Calculated properties

VPt2Si3 [Pmc21] / TPSS / density of states N(E) averaged over approximately E_F ± 0.4 eV: 0.348 states/eV per atom
monoclinic HgZnSnSe2S2 [C2, #5] / LDA (remark: doubtful: it includes the strain energy of another functional's geometry) / formation energy from the elements: -0.44 eV per atom
CaHf2O5 [Cmcm] / LDA / volume per atom: 13.9 Å³/atom
RhF3 [R-3c] / revPBE (remark: doubtful) / electron effective mass m*: 7.15 m_0
rhombohedral ordered Cd0.5Zn0.5Te [R3m, #160], biaxial ε_∥ = -4.5%, (0001) plane / SevenNet-0+D3(BJ) (machine-learned potential) / volume per atom: 29.8 Å³/atom
1T-HfSe2 [P-3m1], +0.75% shear strain between [11-20] and [0001] / PET-MAD-S 1.6+D3(BJ) (machine-learned potential) / lowest zone-center optical phonon frequency (negative if imaginary): 110.3 cm^-1
CuO, sheet / LDA / density of states N(E) averaged over approximately E_F ± 0.4 eV: 0.443 states/eV per atom / average in-plane Young's modulus of the sheet: 89.11 N/m
ZrTaN2 [R-3m], at 6 GPa / PBEsol / volume per atom: 10.9 Å³/atom
tetragonal chromium(II) bromide (CrBr2) [P42/mnm, #136] / HSE06 / largest local magnetic moment (spin contribution): 3.813 μB
orthorhombic Ba2CoVO6 [Pmm2, #25] / PBEsol / formation energy from the elements: -2.34 eV per atom
monoclinic silica (SiO2) [C2, #5] / optB88-vdW / volume per atom: 17.0 Å³/atom [experiment: SiO2 (P3221): volume = 12.56 Å³/atom (diffraction)]
HfRe2 [P63/mmc], +1.5% biaxial strain in the (0001) plane, other dimensions held / PBEsol / density of states N(E) averaged over approximately E_F ± 0.4 eV: 0.878 states/eV per atom / strain energy E_s: 14.45 meV atom⁻¹ / average in-plane normal stress (+ tensile, − compressive): 8.825 GPa
monoclinic Hf2WMoN4 [C2/m, #12], under 3 GPa pressure / r2SCAN / calculated electronic band gap: 0.00 eV
wurtzite GaP [P63mc] / PBE / compression modulus: 76 GPa [experiment: GaP (zincblende, F-43m): bulk modulus = 88.7 GPa]
trigonal Cd2ZnTe3 [P3m1, #156] / GW (G₀W₀@PBE) / calculated electronic band gap: 1.19 eV
tetragonal HO [P41212, #92] / r2SCAN+D3(BJ) / unit-cell parameter a: 3.233 Å / unit-cell edge length c: 11.08 Å / density: 1.951 g/cm^3 / mean nearest-neighbour distance: 0.998 Å [experiment: a = 4.06, c = 8 Å (tetragonal, below -0.9 C), density = 1.6434 g/cm³ (solid, 268.7 K)]
tetragonal Pb2HfTiO6 [I4mm, #107], ε_biax = +2% in the (100) plane, all other strains zero / RPBE / hole conductivity effective mass (directional harmonic mean): 0.576 m_0
Heusler MgNi2In [Fm-3m], -0.75% biaxial strain in the (001) plane / PBE / density: 7.216 g/cm^3 / mean nearest-neighbour distance: 2.677 Å / shortest In–neighbor distance in the first coordination shell: 2.677 Å / distance from In to its farthest first-shell neighbor: 2.677 Å / lattice strain Δd/d_0 of the (001) planes: 1.160 %
monoclinic MgCd2ZnO4 [Pm, #6] / PBE+D4 / electron effective mass m*: 0.14 m_0
tetragonal PbTiO2Te [P4mm, #99] / SevenNet-l3i5 (machine-learned potential) / C44: 11.79 GPa / isotropic Poisson ratio (VRH): 0.356 / speed of sound (longitudinal, polycrystalline): 3.749 km s⁻¹ / transverse sound velocity v_t of the polycrystalline aggregate: 1.772 km s⁻¹ / Debye temperature (elastic): 218.4 K
monoclinic Pt3PdGeSi3 [Pm, #6], ε_biax = +1.6% in the (001) plane, all other strains zero / RPBE / density of states N(E) averaged over approximately E_F ± 0.2 eV: 0.266 states/eV per atom
RuIr2Co3 [P3m1] / LAK / density of states N(E) averaged over approximately E_F ± 0.2 eV: 0.880 states/eV per atom / spin polarization ratio near the Fermi energy: -19.95 % / largest local magnetic moment (spin contribution): 2.079 μB
RuTiV2O8 [Imm2] / r2SCAN+D3(BJ)-ATM / density of states N(E) averaged over approximately E_F ± 0.4 eV: 0.292 states/eV per atom
monoclinic GeSi2O6 [C2, #5], +1.5% [010]/[100] shear strain / HSE06@PBE / calculated electronic band gap: 6.68 eV